Calculated properties

SCAN predicts that B2 IrAl in Pm-3m, cubic (remark: doubtful) has a mean Fermi velocity of 4.456 10⁵ m/s.
HSE06 hybrid DFT gives B2 PdIn ((110) in-plane biaxial strain of +3.6%) (remark: doubtful) a mean Fermi velocity of 13.48 10⁵ m/s.
DFT (PBEsol) predicts that Sr2PtHg in R3m, rhombohedral (remark: doubtful) has a mean Fermi velocity of 4.880 10⁵ m/s.
DFT (PBEsol) gives Ni3Ga in I4/mmm, tetragonal a mean Fermi velocity of 1.831 10⁵ m/s.
HISS predicts that Ti3Sn in Pm-3m (+1.12% shear strain between [110] and [001]) (remark: doubtful) has a mean Fermi velocity of 2.820 10⁵ m/s.
DFT (PBEsol) gives AgCu in P4/mmm, tetragonal (under uniaxial strain of +1% in the [100] direction) (remark: doubtful) a mean Fermi velocity of 11.73 10⁵ m/s and a uniaxial stress, positive in tension of 0.938 GPa.
HSE06 hybrid DFT gives SrZnSn in P-6m2, hexagonal (same cell size and shape as SrAgSn) (remark: doubtful) a mean Fermi velocity of 7.237 10⁵ m/s.
r2SCAN meta-GGA gives BaLa2Ir in R-3m, rhombohedral ((0001) in-plane biaxial strain of +1%) (remark: doubtful) a mean Fermi velocity of 3.080 10⁵ m/s.
HSEsol gives tetra-auricupride (AuCu) (remark: doubtful) a mean Fermi velocity of 11.02 10⁵ m/s.
r2SCAN meta-GGA gives delta-NbN (same cell size and shape as HfN) a mean Fermi velocity of 8.165 10⁵ m/s, a shear modulus (Hill average) of 99.77 GPa, a Young's modulus (Hill average) of 261.3 GPa, an elastic constant C11 of 458.0 GPa, an elastic constant C12 of 113.7 GPa and an elastic constant C44 of 68.11 GPa. Measurements on unstrained NbN (Fm-3m) find a shear modulus of 165 GPa (Voigt average of elastic constants measured by neutron scattering), a C11 of 608 GPa (295 K, neutron scattering), a C12 of 134 GPa (295 K, neutron scattering) and a C44 of 117 GPa (295 K, neutron scattering). Measurements on unstrained NbN (cubic, Fm-3m) find a Young's modulus of 360 GPa (298 K).
revTPSS predicts that MgSc2Fe in P4/mmm, tetragonal ((001) in-plane biaxial strain of -1%) (remark: doubtful) has a mean Fermi velocity of 3.369 10⁵ m/s.
MS1 predicts that ZrPo in P63/mmc, hexagonal ([1-100] axis strained by +1.5%, remaining dimensions unchanged) (remark: doubtful) has a mean Fermi velocity of 3.717 10⁵ m/s.
v2-sregTM predicts that CV2 in P-3m1, trigonal ((11-20) in-plane biaxial strain of -2%) has a mean Fermi velocity of 2.288 10⁵ m/s.
DFT-LDA predicts that LaBi in P4/mmm, tetragonal (at 4.5 GPa) (remark: doubtful) has a mean Fermi velocity of 3.671 10⁵ m/s.
r2SCAN meta-GGA predicts that RuPtNiAl in F-43m, cubic has a mean Fermi velocity of 1.643 10⁵ m/s, an elastic constant C11 of 177.0 GPa, an elastic constant C12 of 250.9 GPa and an elastic constant C44 of 80.60 GPa.
LAK gives Ag2AuSn in P3m1, trigonal (remark: doubtful) a mean Fermi velocity of 10.93 10⁵ m/s.
sX-LDA gives SrPdAs in P-6m2 a mean Fermi velocity of 6.829 10⁵ m/s.
SCAN+rVV10 gives PTe in Cmcm, orthorhombic (remark: doubtful) a mean Fermi velocity of 10.73 10⁵ m/s.
DFT (PBEsol) gives BaSrRhGe in R3m, rhombohedral (remark: doubtful) a mean Fermi velocity of 2.001 10⁵ m/s.
DFT (PBEsol) gives InSb in P63/mmc, hexagonal (at 1 GPa) (remark: doubtful) a mean Fermi velocity of 8.938 10⁵ m/s.
TM predicts that HgSbAs in P3m1, trigonal (remark: doubtful) has a mean Fermi velocity of 8.332 10⁵ m/s.
SCAN predicts that Sr2PdCd in P4/mmm (remark: doubtful) has a mean Fermi velocity of 5.836 10⁵ m/s.
vdW-DF2 predicts that PdNiAuIn in Pmmm, orthorhombic (remark: doubtful) has a mean Fermi velocity of 3.619 10⁵ m/s.
DFT (PBEsol) gives ZnBi2 in P6/mmm, hexagonal (remark: doubtful) a mean Fermi velocity of 10.33 10⁵ m/s.
DFT-LDA predicts that B19 VPt (under uniaxial strain of +2.4% in the [100] direction) has a mean Fermi velocity of 3.232 10⁵ m/s, an energy relative to the unstrained cell of 9.982 meV/atom and a uniaxial stress, positive in tension of 9.405 GPa.
DFT (PBEsol) gives AgAuNiSn in P3m1, trigonal (at 10 GPa) (remark: doubtful) a mean Fermi velocity of 5.985 10⁵ m/s.
AM05 gives RuPtRhAl in F-43m, cubic (same cell size and shape as RuPtNiAl) a mean Fermi velocity of 2.253 10⁵ m/s.
DFT (PBEsol) predicts that tetragonal TiRh (under uniaxial strain of +1.5% in the [001] direction) has a mean Fermi velocity of 3.560 10⁵ m/s, an energy relative to the unstrained cell of 1.498 meV/atom and a uniaxial stress, positive in tension of 2.439 GPa.
DFT-LDA gives L12 VRh3 (+1.6% biaxial strain parallel to (001), zero out-of-plane strain) a mean Fermi velocity of 4.606 10⁵ m/s.
HSE06 hybrid DFT gives AgPdNiGa in Pmmm, orthorhombic (remark: doubtful) a mean Fermi velocity of 5.822 10⁵ m/s.
HSEsol gives YLuSi2 in Amm2, orthorhombic a mean Fermi velocity of 5.833 10⁵ m/s.
DFT (PBEsol) gives BiTe in Fm-3m (remark: doubtful) a mean Fermi velocity of 12.24 10⁵ m/s.